Simulation summary

CoMnPtV (Pmmm, orthorhombic) | GGA-PBEsol (remark: doubtful) | elastic Debye temperature: 510.3 K
Zn3SeTe2 (C222), +1.5% biaxial strain in the (001) plane | HLE17 | mean electron mass: 0.08 electron masses
HfNbS8Sn2 (C2/m, monoclinic) | LDA | density of states within about 0.4 eV of the Fermi level: 0.298 states/eV per atom
Fe5Si7 (I4mm, tetragonal), (001)-plane biaxial strain: -3%, cell clamped out of plane | GGA-PBEsol | net moment: 0.15 μB per atom
BC2Hf6 (P-31m, trigonal), P-31m site ordering, fraction of unlike pairs = 67% | MS0 | density of states within about 0.4 eV of the Fermi level: 0.694 states/eV per atom
CoNi7Si2Ge2 (Pm), +2% biaxial strain in the (010) plane, other dimensions held | GGA-PBEsol | density of states within about 0.4 eV of the Fermi level: 0.481 states/eV per atom | energy relative to the unstrained cell: 11.12 meV/atom | mean in-plane stress, positive in tension: 7.725 GPa
BrI2K3 (Imm2, orthorhombic) | GGA-PBEsol | lowest optical phonon at the zone centre (negative if imaginary): 17.95 cm⁻¹ | mean electronic relative permittivity: 2.210 | long-wavelength refractive index (mean over directions): 1.487
NiO6SSr (P312, trigonal) | GGA-PBEsol | mean electron mass: 2.70 electron masses
Au2MoO4 (Fd-3m, cubic) | LDA | calculated band gap: 0.39 eV
ZnHg5S2Te4 (P3m1) | GGA-PBEsol | volume: 30.3 Å³ per atom
Cr3Ti2 (I4/mmm, tetragonal) | GGA-PBEsol | volume: 12.9 Å³ per atom
Ba3IrO6 (C2/m), +1.2% biaxial strain in the (010) plane | HSE | lattice constant a: 10.59 Å | lattice constant b: 6.007 Å | lattice constant c: 6.373 Å | density: 6.860 g/cm³ | mean distance to the nearest neighbour: 2.145 Å | shortest distance from Ir to its first shell of neighbours: 1.936 Å
ramsdellite O2Ti, biaxially strained by +1% in the (100) plane | SevenNet-0 (machine-learned potential) | volume: 11.9 Å³ per atom [observed: unstrained O2Ti (Pnma): volume = 11.43 Å³/atom (diffraction)]
Na2AgPd3Al4 (P-4m2) | revTPSS (remark: doubtful: it includes the strain energy of another functional's geometry) | energy of formation: -0.26 eV per atom
AuGaSc (Imm2, orthorhombic) | PET-OMAD-S (machine-learned potential) | volume: 17.8 Å³ per atom
cubic O3W | MN12-SX (remark: doubtful) | mean electron mass: 0.28 electron masses [observed: O3W (P21/c): electron mass = 0.9 m_e (298 K, approximate value)]
MnTe2 (P63mc, hexagonal), in the unit cell of TiTe2 | HSE | largest spin moment on one atom: 3.949 μB [observed: unstrained MnTe2 (Pa-3): ordered moment = 4.28 μB (for Mn, 4 K, neutron diffraction)]
GePtS3Se (Pm) | r2SCAN+rVV10 | calculated band gap: 1.05 eV
Ba6N6ORe2 (R-3, rhombohedral), biaxially strained by +0.8% in the (0001) plane | HSE | calculated band gap: 0.00 eV
C4N5Se3 (P-1, triclinic), P = 4.5 GPa | optB88-vdW | density of states within about 0.4 eV of the Fermi level: 0.155 states/eV per atom
S3Se2Zn5 (R3m, rhombohedral), -2.25% uniaxial deformation along [0001] | vdW-DF2 | volume: 22.5 Å³ per atom
AlCrHfRu (F-43m, cubic) | r2SCAN+SOC (remark: doubtful: the gap is so narrow that the bands may be inverted) | mean electron mass: 0.40 electron masses
Ta5W4Al (P4/mmm) | LDA | density of states within about 0.2 eV of the Fermi level: 0.517 states/eV per atom
CoPd (Pmma, orthorhombic) | GGA-PBEsol | longest distance from Co to its first shell of neighbours: 2.697 Å
In4LiMgSr6 (C2/m, monoclinic), uniaxial ε_[100] = -1.5%, ε_⊥ = 0 | r²SCAN | density of states within about 0.4 eV of the Fermi level: 0.666 states/eV per atom
AgPRh5 (P4/mmm, tetragonal), in the unit cell of Pd5AgP | revTPSS | density of states within about 0.2 eV of the Fermi level: 1.156 states/eV per atom
Mo6Ni7 (R-3m, rhombohedral), +2% uniaxial deformation along [1-100] | EAM (force field) | volume: 13.5 Å³ per atom
SnTaTi2 (P42/mmc, tetragonal), biaxially strained by -1% in the (001) plane | r²SCAN | volume: 17.9 Å³ per atom
Al3As2Sb (Immm, orthorhombic) | MACE-MPA-0 (machine-learned potential) | shear modulus (Hill average): 35.32 GPa | Young's modulus (Hill average): 90.43 GPa | Poisson's ratio (Hill average): 0.280 | longitudinal speed of sound in a polycrystal: 4.876 km/s | transverse speed of sound in a polycrystal: 2.694 km/s | elastic Debye temperature: 329.0 K
BaF6Pb (R-3, rhombohedral) | r²SCAN | energy of formation: -2.97 eV per atom
Ce2Cl5N2 (Cmmm, orthorhombic), P = 2 GPa | r²SCAN | lattice constant a: 8.319 Å | lattice constant b: 13.61 Å | lattice constant c: 4.011 Å | density: 3.552 g/cm³ | mean distance to the nearest neighbour: 2.435 Å | shortest distance from Ce to its first shell of neighbours: 2.006 Å
AlInO8Ta2 (Cm, monoclinic), in the unit cell of InFeTa2O8 | r²SCAN | calculated smallest direct gap: 4.794 eV